Computed values

Task: estimate the DFT (PBEsol) result for TlTiPSe5 (space group C2/m, no. 12) (remark: doubtful: it includes the strain energy of another functional's geometry).
Answer: ΔEf -0.52 eV atom⁻¹

Q: What does DFT (PBEsol) give for sudburyite (PdSb) (space group P63/mmc, no. 194)?
A: The near-Fermi-level density of states (DOS, window half-width ≈ 0.4 eV) is 0.467 states/eV per atom.

Task: estimate the DFT (PBE) result for a free-standing 2D crystal of PdPtTa4S4Se8.
Answer: mean NN distance 2.488 Å, height difference Δz between the highest and lowest atoms 3.788 Å, length of lattice vector a 6.710 Å, unit cell dimension b 9.541 Å, mean interatomic distance between palladium and its 4 nearest neighbouring atoms 2.448 Å and mean interatomic distance between platinum and its 4 nearest neighbouring atoms 2.445 Å

Task: estimate the DFT (PBEsol) result for the (010) surface of ScTaPt2 (space group Amm2, no. 38) (film 5.8 angstroms in thickness).
Answer: workfunction 3.90 eV

Task: estimate the r2SCANh+D4 result for In5AlN6 (space group P3m1, no. 156).
Answer: calculated largest energy gap near the Fermi level 0.964 eV and calculated occupied-unoccupied gap 0.964 eV

Q: What does PBE+D3(BJ) give for SnSSe (space group Pm)?
A: The length of lattice vector a is 6.486 Å, the unit cell dimension b is 3.751 Å, the cell length c is 11.82 Å, the mass density is 5.305 g/cm³, the mean NN distance is 2.635 Å and the β (conventional cell) is 90.06 degrees.

Task: estimate the WC result for a free-standing 2D crystal of Si3H (H → Br in the outermost H layer).
Answer: electron affinity 4.37 eV

Q: What does DFT (PBEsol) give for a Sb atom occupying a Cd lattice site (4-fold site) in Cd2AsBr (space group P3m1, no. 156) (sublattice concentration 1/18) (remark: doubtful: the moment doesn't fit the electron count, so bands are partly filled on this k-mesh)?
A: The total spin moment ms of the cell is 2 μB and the highest spin magnetic moment among all atomic sites is 0.422 μB.

Task: estimate the DFT (PBE) result for InGa3O6 (space group Cm, no. 8).
Answer: calculated largest energy gap near the Fermi level 1.636 eV and calculated occupied-unoccupied gap 1.636 eV
Measurements on In0.5Ga1.5O3 (alloy, monoclinic beta-Ga2O3 type (dominant), C2/m) find a band gap of 4.55 eV (film).

Q: What does r2SCAN+rVV10 give for the (100) surface of Co2NiSi6 (space group I4/mmm, no. 139) (film 5.7 angstroms in thickness)?
A: The workfunction is 5.02 eV.

Q: What does hybrid DFT (HSE06) give for Sc4AlInN6 (space group Cmmm)?
A: The calculated lowest direct bandgap is 1.581 eV.

Q: What does DFT (PBEsol) give for a neutral N vacancy defect (site 1 of 3) in Ga2NP (space group P3m1, no. 156) (36-atom simulation cell) (remark: doubtful)?
A: The total spin moment ms of the cell is 0.249 μB and the highest spin magnetic moment among all atomic sites is 0.026 μB.